compound, space group, system, lab value, theory, remark, highest zone-center phonon frequency [cm-1]
hcp Ru, -, "+3% [0001] uniaxial strain, lateral dimensions fixed", -, PBEsol, without LO-TO splitting, 218
PTa, "I4_1md, #109", biaxially strained by -0.8% in the (001) plane, "unstrained PTa (I41md): highest zone-centre phonon = 411 cm⁻¹ (single crystal, Raman at room temperature)", vdW-DF2, without LO-TO splitting, 384